Within PBE, Hf5CN4 in R-3m, no. 166 is found to have a density of states within about 0.2 eV of the Fermi level of 0.306 states/eV per atom. Cr5FeSe3Te3 in P3m1, no. 156 (ε_biax = -1.5% in the (0001) plane, all other strains zero) was studied in PBEsol, where its mean distance to the nearest neighbour equals 2.582 Å, its shortest distance from Se to its first shell of neighbours equals 2.468 Å and its longest distance from Se to its first shell of neighbours equals 2.599 Å. GaB3As4 in R3m, no. 160 was studied in PW91, where its density of states within about 0.2 eV of the Fermi level equals 0.048 states/eV per atom. PdNiSi2 in P21/m (-0.5% biaxial strain in the (001) plane) was studied in PBEsol, where its longest distance from Pd to its first shell of neighbours equals 2.839 Å and its strain normal to the (001) plane equals 0.619 %. SnZn4S3Se2 in R3m, no. 160 was studied in LAK, where its hole mass (harmonic mean over directions) equals 0.462 m_e. Within PBE, CrMoN2 in P-3m1, no. 164 (ε_biax = +2.4% in the (0001) plane, all other strains zero) (remark: doubtful) is found to have a density of states within about 0.2 eV of the Fermi level of 0.742 states/eV per atom, a mean Fermi velocity of 3.989 10⁵ m/s, an energy relative to the unstrained cell of 23.32 meV/atom and a mean in-plane stress, positive in tension of 16.23 GPa. GeSn4S2Te3 in I4mm was studied in PBEsol, where its volume equals 27.4 Å³ per atom. InGa3Se3S in P3m1, no. 156 was studied in PBE+D3(BJ), where its volume equals 24.8 Å³ per atom. ThPt2Ge2 in P4/nmm, no. 129 was studied in PET-OMat-S (machine-learned potential), where its formation energy equals -0.92 eV per atom. Li2MnF4 in Cmmm, no. 65 was studied in PBEsol, where its bulk modulus equals 68 GPa. NaCaI3 in Pnma was studied in PET-OMAD-S (machine-learned potential) (remark: without LO-TO splitting), where its highest zone-center phonon frequency equals 212 cm⁻¹. Within PBE, Sr3CaPtO6 in R-3c, no. 167 is found to have an elastic constant C13 of 60.33 GPa, an elastic constant C33 of 214.9 GPa, an elastic constant C44 of 58.24 GPa, a Poisson's ratio (Hill average) of 0.270, a longitudinal speed of sound in a polycrystal of 5.349 km/s and a transverse speed of sound in a polycrystal of 3.003 km/s. Within PBE, KAuSeO6 in P312 is found to have a bulk modulus of 53 GPa. Zr2TiN3 in Immm was studied in LDA, where its density of states within about 0.2 eV of the Fermi level equals 0.407 states/eV per atom. Within PBE, PbSiGe2 in P3m1, no. 156 (remark: doubtful: the k-mesh, or the interpolation on it, may be too coarse) is found to have a density of states within about 0.2 eV of the Fermi level of 0.137 states/eV per atom. Mg2TlAl in F-43m, no. 216 (in the unit cell of Mg2TlIn) was studied in r2SCAN (remark: doubtful), where its mean Fermi velocity equals 9.331 10⁵ m/s. Experimentally, CeCu2Ge2 (I4/mmm) has an ordered moment of 0.74 μB (ThCr2Si2 type, for Ce, incommensurate modulated order, neutron powder diffraction). Within LDA, CeCu2Ge2 in I4/mmm, no. 139 is found to have a largest spin moment on one atom of 0.430 μB. Within PET-OMAD-S (machine-learned potential), HfZrSiGeO8 in I-4 (+1.12% shear strain between [110] and [001]) is found to have an energy relative to the unstrained cell of 0.303 meV/atom and a shear stress of 0.863 GPa. VWGe2Si2 in P4/mmm, no. 123 (under biaxial strain of +2% in the (001) plane) was studied in SevenNet-0 (machine-learned potential), where its volume equals 14.5 Å³ per atom. HfN in P63/mmc was studied in r2SCAN (remark: doubtful), where its mean Fermi velocity equals 5.164 10⁵ m/s. Experimentally, unstrained SrTiO3 (I4/mcm) has a volume of 11.84 Å³/atom (diffraction). Within PET-OMat-S (machine-learned potential), tetragonal SrTiO3 in I4/mcm (-2.4% biaxial strain in the (001) plane) is found to have a volume of 11.9 Å³ per atom. TaNb3As2P2 in Pmm2, no. 25 (under biaxial strain of -3.6% in the (001) plane) was studied in PBEsol, where its energy relative to the unstrained cell equals 50.34 meV/atom and its mean in-plane stress, positive in tension equals -13.65 GPa. Ag2InAlSe4 in C2, no. 5 was studied in MACE-MPA-0 (machine-learned potential), where its volume equals 27.2 Å³ per atom. Within GLLB-SC, SiGe3O8 in C2, no. 5 (uniaxial strain ∥ [010]: +1%) is found to have a hole mass (harmonic mean over directions) of 3.169 m_e. orthorhombic ZnSnN2 in Pna21, no. 33 was studied in PBE (remark: doubtful: the gap is so narrow that the bands may be crossed or inverted), where its theoretical band gap equals 0.13 eV. Experimentally, WO2 (P21/c) has a volume of 11.09 Å³/atom (diffraction). Within PBE, rutile WO2 is found to have a volume of 11.1 Å³ per atom. HfTiNbN3 in P-3m1, no. 164 (uniaxial strain ∥ [0001]: +3%) was studied in PBEsol, where its density of states within about 0.4 eV of the Fermi level equals 0.399 states/eV per atom, its energy relative to the unstrained cell equals 8.648 meV/atom and its uniaxial stress, positive in tension equals 8.685 GPa. In experiments on HfSiO4 (amorphous), the band gap is 6.0 eV. Within HSE06@PBE, HfSiO4 in P2, no. 3 is found to have a theoretical band gap of 6.33 eV. SnGe3 in P-4m2 (-1% biaxial strain in the (110) plane) was studied in r2SCAN, where its theoretical band gap equals 0.00 eV. YGa3 in Pm-3m was studied in r2SCAN, where its Poisson's ratio (Hill average) equals 0.257, its longitudinal speed of sound in a polycrystal equals 4.487 km/s, its transverse speed of sound in a polycrystal equals 2.566 km/s and its elastic Debye temperature equals 317.3 K. Zn3InGaO6 in R3m (at 5 GPa) was studied in PBE, where its change in volume equals -3.153 %. Within PET-MAD-S 1.6 (machine-learned potential), Ge7C in P3m1, no. 156 (under biaxial strain of +0.8% in the (0001) plane) is found to have a volume of 20.3 Å³ per atom.